Calculated properties

SnTiS3Se(110) (Imm2, no. 44), 10.1-Å-thick slab; PBEsol; calculated band gap 0.15 eV
Ga2Cs2As2O(110) (C2/m, no. 12), 3.8-Å-thick slab; HSE06; calculated band gap 2.00 eV
GeBi2Te4 (I-4m2, no. 119); HSE06 (remark: doubtful: the k-points may have missed a band edge, or a crossing of bands); calculated band gap 0.20 eV; vs experiment: GeBi2Te4 (R-3m): band gap = 0.2 eV (0 K)
RhNaS2 (P-3m1, no. 164); LDA; calculated band gap 0.75 eV
Janus SnSSe (P3m1), sheet, 2 layers; HSE06@PBE; calculated band gap 1.50 eV; vs experiment: SnSSe (alloy, P-3m1): band gap = 1.59 eV (nanostructure, diffuse reflectance)
VTi3N4 (Cmmm, no. 65); HSE06; calculated band gap 0.00 eV
SrLaGaO4 (I4mm); HSE12; calculated band gap 5.28 eV
IrF4 (Fdd2), (100) surface, 7.0 Å film; HISS; calculated band gap 1.03 eV
AgPdCa4(101) (P4/mcc, no. 124), 9.5-Å-thick slab; HSE06; calculated band gap 0.00 eV
Zn2Rh2Ba(100) (I4/mmm, no. 139), 9.0-Å-thick slab; HSE06; calculated band gap 0.00 eV
ordered Ba0.5Sr0.5Au2, slab model of the (100) surface, thickness ≈ 7 Å, indexed as {11-20} in the underlying hexagonal cell, Ni substituted for the outermost Au; r2SCAN; calculated band gap 0.00 eV
FePt2Ni (I-4m2), (100) surface, 5.6 Å film; PBEsol; calculated band gap 0.00 eV
BaCdOS (P63mc), (11-20) surface, 10.4 Å film; HISS; calculated band gap 3.65 eV
Mg4Zn4SeTe7 (Pmm2); r2SCAN; calculated band gap 1.83 eV
Ag8Y(110) (I4/mmm, no. 139), 6.2-Å-thick slab; r2SCAN+D3(BJ); calculated band gap 0.00 eV
Co4Cr3MnGe4 (C2/m, no. 12); PBEsol; calculated band gap 0.00 eV